First-principles data

Formula; Space group; System; Theory; Calculated energy gap [eV]; lab value
WCo5Al4; P4/mmm; (101) surface, 10.9 Å film; SG4; 0.0; -
AuTlBr4; C2/m; sheet, 3 layers; HISS+SOC; 1.9; -
hexagonal Hf3Pb; P6_3/mmc; -; TM; 0.0; -
tetragonal Cs2PdH4(100) surface; P4_2/mnm; film 12.2 angstroms in thickness; WC; 3.1; -
cubic TiMo3(110) surface; Fm-3m; film 6.6 angstroms in thickness; DFT-HSE06; 0.0; -
monoclinic Zn2SnPbAs2Sb2; C2; -; DFT (LDA); 0.0; -
tetragonal RbCaSb(100) surface; P4/nmm; film 10.7 angstroms in thickness; vdW-DF3-opt2; 0.9; -
orthorhombic antiperovskite Sr3SiO; -; -; DFT-HSE06; 0.8; band gap 0.84 eV (powder, diffuse reflectance)
monoclinic K2CaSn2S4(100) surface; C2/m; film 19.5 angstroms in thickness; DFT-HSE06; 1.7; -
orthorhombic TaTiRu6; Pmm2; -; DFT-HSE06; 0.0; -
Mn2Pt5Zn; -; (100) film, about 8 Å thick ({110} on the underlying cubic axes), with Cr for the outermost Mn; DFT-HSE06; 0.0; -
monoclinic Sr4FeCo3N8; Cm; -; DFT-r2SCAN; 0.0; -